Simulation summary

* SnCoFeTa2Sb (R3m, rhombohedral), temperature: 300: hybrid DFT (HSE06) lattice thermal conductivity along the c axis at 300 K (BTE, HSE06) 24.06 W/m·K
* Cu2Mg2Ca3As4 (P-3m1, trigonal), (10-13) face: DFT (r2SCAN) specific surface energy 0.8 J m⁻²
* SrTe2 (P6_3/mmc, hexagonal): HSE06+D3 volume 41 Å^3/atom
* Hf3ScN4 (Cmmm, orthorhombic), spin-orbit: if heavy: the Boltzmann equation for a metal (r2SCAN, scaled by Ziman's formula, with PBEsol's spin-orbit correction) ρph(77 K) from Ziman's formula (r2SCAN, with any SOC correction) 1.69 μΩ cm
* Zr2ScMgN4 (P4/mmm, tetragonal): DFT (r2SCAN) net magnetic moment μ 0.0 μB per atom
* TiMnSiO5 (P-1, triclinic): HSE06, on the structure from r2SCAN+U optical dielectric constant 3.97
* RhFe2 (I4/mmm, tetragonal), (213) face: DFT (r2SCAN) specific surface energy 2.6 J m⁻²
* Mg6Zn3Ga (P63mc), pH: 7: a Pourbaix diagram (r2SCAN, with tabulated energies of ions and oxides) aqueous decomposition free energy ΔG_pbx at 1.23 V and pH 7 5.50 eV atom⁻¹, dissolved plus gaseous atom fraction on an O- and H-free basis (pH = 7, E = 1.23 V) 85 %, V(O-containing solid products)/V(parent) at pH 7, E = 1.23 V 0.2